{"formula": "cubic RbMgBO3", "sg": "#198", "xc": "a calculation of effective masses (r2SCAN on HSE06's structure, without spin-orbit coupling)", "hole mass in the lightest direction [mₑ]": 6.19, "hole mass in the heaviest direction [mₑ]": 6.19, "holes' distance to the next band at their edge [eV]": 0.17, "electrons' least distance to the next band, among the states near their edge [eV]": 1.66, "holes' least distance to the next band, among the states near their edge [eV]": 0.00, "distance from the electrons' edge to the other spin's [eV]": 0.00}
{"formula": "hexagonal ordered Rb0.5Na0.5Se", "sg": "#194", "xc": "r2SCAN+rVV10", "density [g/cm³]": 3.42, "energy above competing phases [meV/atom]": 56, "cohesive energy [eV/atom]": 2.86}
{"formula": "Pd3Pt5P", "sg": "Cmcm", "xc": "r²SCAN", "volume [Å³ per atom]": 15.0}
{"formula": "rhombohedral Hg2Sn3S8", "sg": "#166", "xc": "r2SCAN+rVV10", "remark": "without LO-TO splitting", "top optical phonon [cm⁻¹]": 358}
{"formula": "tetragonal Sc2PtAu", "sg": "#123", "case": "wavelength: 633, thickness: 10", "xc": "PBEsol, for the best-conducting or the mean polarisation", "remark": "above a zero of ε1 at 2.41 eV that is too damped to count", "energy of the lowest plasmon for the best-conducting or the mean polarisation [eV]": 11.60}
{"formula": "orthorhombic Ho2ScTaO7", "sg": "#74", "xc": "r2SCAN, of the electrons alone, at long wavelengths", "refractive index": 2.105, "birefringence": 0.039}
{"formula": "triclinic Na2TiO3", "sg": "#2", "xc": "HSE", "energy of formation [eV per atom]": -2.50, "measured": "Na2TiO3 (phase not stated): formation enthalpy = -380 kcal/mol (298 K)"}
{"formula": "hexagonal HgB4N4", "sg": "#187", "xc": "optB86b-vdW", "net moment [μB per atom]": 0.00}
{"formula": "monoclinic PbHgS2", "sg": "#5", "xc": "HSE06+D3", "computed band gap [eV]": 0.93}
{"formula": "hexagonal LaPtPb", "sg": "#189", "xc": "r²SCAN", "energy of formation [eV per atom]": -1.01}
{"formula": "PaIr2P2", "sg": "P-3m1", "xc": "r²SCAN", "energy of formation [eV per atom]": -0.98}
{"formula": "orthorhombic caesium perrhenate", "sg": "#62", "xc": "DD-r2SCANH with spin-orbit coupling", "computed band gap [eV]": 8.18}
{"formula": "hexagonal CdHf(CN2)3", "sg": "#188", "xc": "DD-r2SCANH with spin-orbit coupling", "excess of the least direct gap over the band gap by DD-r2SCANH [eV]": 0.10}
{"formula": "hexagonal Li2MgSi", "sg": "#194", "xc": "r²SCAN", "energy of formation [eV per atom]": -0.26}
{"formula": "BaPtI6", "sg": "C2/c", "xc": "r2SCAN+rVV10", "energy of formation [eV per atom]": -0.89}
{"formula": "monoclinic ZnGa2P4", "sg": "#4", "case": "temperature: 300, carriers: holes, doping: 19", "xc": "AMSET in r2SCAN with spin-orbit coupling", "Seebeck coefficient with 10¹⁹ holes per cm³ at 300 K by AMSET [μV/K]": 326}
{"formula": "rhombohedral Sc2NS", "sg": "#166", "xc": "r²SCAN", "energy of formation [eV per atom]": -2.11}
{"formula": "rhombohedral Li4NBr", "sg": "#166", "xc": "r²SCAN", "density [g/cm³]": 2.45, "energy above competing phases [meV/atom]": 12}
{"formula": "tetragonal PrPd2Hg4Tl3", "sg": "#119", "xc": "GGA-PBEsol", "remark": "4f levels left out", "computed band gap [eV]": 0.00}
{"formula": "rock salt scandium monoarsenide", "xc": "r²SCAN", "resistivity at 300 K [μΩ cm]": 18.1, "measured": "resistivity = 219 μΩ cm (powder, 300 K, four-lead)"}
{"formula": "cubic ScIr2Zn", "sg": "#225", "xc": "r²SCAN", "net moment [μB per atom]": 0.00}
{"formula": "TiReSi", "sg": "P-62m", "xc": "r²SCAN", "energy of formation [eV per atom]": -0.79}
{"formula": "Cs3GeI3Br2", "sg": "Amm2", "xc": "r²SCAN", "density [g/cm³]": 3.90, "energy above competing phases [meV/atom]": 2, "cohesive energy [eV/atom]": 2.80}
{"formula": "tetragonal BaSrHf2O6", "sg": "#121", "xc": "a learned potential, harmonic, on a structure that the potential relaxed and DFT didn't", "lowest optical phonon at Γ (negative if imaginary) by a learned potential [cm⁻¹]": -36, "highest phonon at Γ without the LO shift by a learned potential [cm⁻¹]": 832, "lowest phonon among the waves that double the cell (negative if imaginary) by a learned potential [cm⁻¹]": 37, "most imaginary phonon (negative, or 0 if there is none) by a learned potential [cm⁻¹]": -36, "top of the phonon spectrum by a learned potential [cm⁻¹]": 832}
{"formula": "monoclinic Ba2P7I", "sg": "#11", "xc": "Boltzmann equation in r2SCAN+rVV10", "mean lattice thermal conductivity at 300 K by the Boltzmann equation in r2SCAN [W/(m K)]": 1.39}
{"formula": "rutile manganese difluoride", "xc": "Boltzmann equation in r2SCAN+U", "remark": "without scattering by spins", "mean lattice thermal conductivity in r2SCAN+U at 300 K [W/(m K)]": 7.27, "lattice thermal conductivity in its worst direction at 300 K by the Boltzmann equation in r2SCAN+U [W/(m K)]": 6.32, "measured": "thermal conductivity = 7.7 W/(m K) (single crystal, along a, 300 K)"}
{"formula": "rhombohedral KBaTiTaO6", "sg": "#160", "xc": "DD-RSH-CAM with spin-orbit coupling", "computed band gap [eV]": 4.61}
{"formula": "zinc blende cadmium(II) selenide", "xc": "r²SCAN", "energy of formation [eV per atom]": -0.77, "measured": "CdSe (P63mc): formation enthalpy = -144.8 kJ/mol"}
{"formula": "orthorhombic ZrSnS3", "sg": "#62", "xc": "r2SCAN+rVV10", "greatest mass of either carrier in any direction [mₑ]": 11.4}
{"formula": "ZnGa2Te4", "sg": "P-42m", "xc": "HSE", "computed least direct gap [eV]": 1.43, "measured": "ZnGa2Te4 (defect chalcopyrite, I-4): band gap = 1.35 eV (298 K)"}
{"formula": "Ag5Ba2YS6", "sg": "C2/m", "xc": "r²SCAN", "net moment [μB per atom]": 0.00}
{"formula": "cubic Pa3HfCo4Sn4", "sg": "#215", "xc": "r²SCAN", "energy of formation [eV per atom]": -0.37}